First-principles data

RbErSbF7 in No. 2 was studied in r²SCAN+rVV10, where its volume equals 15.8 Å³/atom.

Within r²SCAN+rVV10, Hg2TaNbH2S4 in No. 187 is found to have a volume of 17.8 Å³/atom.

Within r²SCAN+U, LiNiSbO4(010) in No. 26 is found to have a surface energy of 0.55 J/m2.

MgNiO3 in No. 148 was studied in r²SCAN+rVV10, where its formation energy equals -1.81 eV/atom.

Within DFT-HSE06, tetragonal garnet CaGeO3 is found to have a calculated band gap of 4.62 eV.

YTa2N4 in No. 63 was studied in DFT-r2SCAN, where its volume equals 11.7 Å³/atom.

In experiments on Cd2ZnSe3 (alloy, P63mc), the thermal conductivity is 2.449 W/(m K) (295 K, photopyroelectric diffusivity and effusivity). Within r²SCAN+rVV10, Cd2ZnSe3 in No. 44 is found to have a lattice thermal conductivity along a at 300 K by the Boltzmann equation in r2SCAN of 5.53 W/(m K), a lattice thermal conductivity along b at 300 K by the Boltzmann equation in r2SCAN of 4.71 W/(m K), a lattice thermal conductivity along c at 300 K by the Boltzmann equation in r2SCAN of 5.00 W/(m K), a free path beyond which half of the heat is carried at 300 K by the Boltzmann equation in r2SCAN of 129.9 nm, a mean lattice thermal conductivity with one isotope of each element at 300 K by the Boltzmann equation in r2SCAN of 5.16 W/(m K) and a share of the heat-carrying phonons' scattering that is by four-phonon collisions at 300 K by the Boltzmann equation in r2SCAN of 24.6 %.

RuSiSe in No. 31 was studied in DFT-r2SCAN, where its shear modulus equals 105 GPa and its Young's modulus equals 256 GPa.